Within r2SCAN, ScGeO (P4/nmm) is found to have a net spin moment of 0.00 μB/atom. Within AMSET without the carriers' screening of phonons (r2SCAN's bands fitted to HSE06's, with spin-orbit coupling), the magnesium zinc sulfide MgZn2S3 (Cmc21) is found to have an electron mobility at 600 K (AMSET) of 62 cm²/Vs, an AMSET power factor at 600 K and optimal electron doping of 3.3 μW/(cm K²), an n-type Seebeck coefficient S (10¹⁹ cm⁻³, 600 K, AMSET) of -202 uV/K, a maximum n-type thermoelectric figure of merit at 600 K for an assumed κL of 0.17, a second-best-axis μn at 600 K computed with AMSET of 62 cm²/Vs and a 1/τ_POP (electrons, pure crystal, 600 K) of 110.1 per ps. Within HSE06, Ag2ZnMnO4 (P2/c) is found to have a HSE06 IIR of the most intense line of 1262 km/mol per formula unit, a total IR intensity per unit volume (HSE06) of 54.84 km/mol per Å³, a HSE06-calculated ratio of the strongest infrared line's strength to the summed strength of all lines of 24 % and a highest zone-centre vibrational wavenumber from HSE06, excluding the LO shift of 667 1/cm. Within r2SCAN, the strontium yttrium oxide Sr5YO6 (C2/m) is found to have a shear modulus G of 65 GPa and an elastic modulus of 160 GPa. Within r2SCAN, Ti3GeO8 (Amm2) is found to have a clamped-ion permittivity ε∞ computed with the r2SCAN functional of 6.07. the gadolinium indium oxide GdInO3 (P63cm) was studied in r2SCAN, where its ΔE = E(FM) − E(lowest order, noncollinear included) equals 3 meV per magnetic atom. Within HSE06, SSb2Se2 (R-3m) is found to have a calculated energy gap of 0.36 eV. As measured, SSb2Se2 (alloy, Pnma) has a band gap of 1.25 eV (nanostructure, optical absorption). Within PBEsol, the Sr-Hg compound Sr3Hg2 (P4/mbm) is found to have a volume of 34.9 Å^3/atom. Within G₀W₀@r2SCAN, hexagonal FeInO3 (start: r²SCAN) is found to have a G0W0 quasiparticle band gap (r2SCAN starting point) of 2.40 eV, a minimum spin-conserving direct band gap (r2SCAN+G0W0) of 2.41 eV, a spin splitting of the conduction band edge (r2SCAN+G0W0) of 0.00 eV and a quasiparticle spin splitting of the VB edge in r²SCAN-based G_0W_0 of 0.00 eV. Within the Bethe-Salpeter equation for an X-ray absorption spectrum (on r2SCAN's bands), SbPOF8 (P21/c) is found to have a X-ray absorption cross section at the first maximum of the phosphorus K edge from the Bethe–Salpeter equation of 1.31 Mb. Within Boltzmann equation in r2SCAN+U, γ-Cu2O7V2 is found to have a κC/(κP + κC) at T = 300 K (r2SCAN+U phonon BTE) of 21.08 % and a mean fractional linewidth ⟨Γ/ω⟩ at T = 300 K from the r2SCAN+U phonon Boltzmann equation of 3.36 %. Within r2SCAN+rVV10, Ba3LaO4 (C2/m) is found to have a net spin moment of 0.00 μB/atom. SrCl2·6H2O (P321) was studied in r2SCAN+rVV10, where its formation enthalpy equals -1.35 eV per atom. In the lab, it shows a formation enthalpy of -2624 kJ/mol for SrCl2H12O6. Within r2SCAN+DMFT at 600 K with a fixed double counting, paramagnetic, with an assumed rate for phonons, the Zr-Mn-Ni compound Zr2Mn3Ni (R-3m) is found to have a DMFT-calculated specific electrical resistance at 600 K of 109 μΩ cm and a S(600 K) from paramagnetic DMFT of 0.0 uV/K. Within anisotropic Eliashberg theory in r2SCAN, the tantalum germanide TaGe (P213) is found to have a superconducting transition temperature from anisotropic Eliashberg theory with the r2SCAN functional of 0.0 K. cubic SiSr2 (Fm-3m) was studied in r2SCAN, where its volume equals 37.0 Å^3/atom. Measurements on SiSr2 (Pnma) find a volume of 33.35 Å³/atom (diffraction).